## 1T-TiSe2
r2SCAN+rVV10 results
volume: 22.0 Å³ per atom
experiment: volume 21.80 Å³/atom (diffraction)

## ZrCu2Ga (Fm-3m, cubic), ε_[111] = -0.75%, uniaxial
SevenNet-0 (machine-learned potential) results
volume: 15.3 Å³ per atom

## CaMgZnAl (F-43m, cubic), at a pressure of 4.5 GPa
PET-MAD-S 1.6 (machine-learned potential) results
volume: 19.4 Å³ per atom

## V2W (I4/mmm, tetragonal)
rMS-RPBEl results
volume: 14.1 Å³ per atom

## PtPb2 (Fm-3m, cubic)
SCAN results
volume: 25.0 Å³ per atom

## InAlGa2P4 (Amm2, orthorhombic)
GFN1-xTB (tight binding) results
volume: 22.9 Å³ per atom

## MgZnO2 (Cmmm, orthorhombic), -0.75% (001) biaxial strain
DFT-r2SCAN results
volume: 12.3 Å³ per atom

## Co3Ga (I4/mmm, tetragonal)
SevenNet-0 (machine-learned potential) results
volume: 11.5 Å³ per atom

## Mg6LaSc (P4/mmm, tetragonal)
PET-OMat-S (machine-learned potential) results
volume: 24.6 Å³ per atom

## Hf2ZrIn (P4/mmm, tetragonal)
DFT-PBEsol results
volume: 21.7 Å³ per atom

## moissanite-6H (SiC)
DFT-r2SCAN results
volume: 10.3 Å³ per atom
experiment: volume 10.36 Å³/atom (6-layer polytype, diffraction)

## Ta2Al3Si (Fmmm, orthorhombic)
OFR2 results
volume: 19.9 Å³ per atom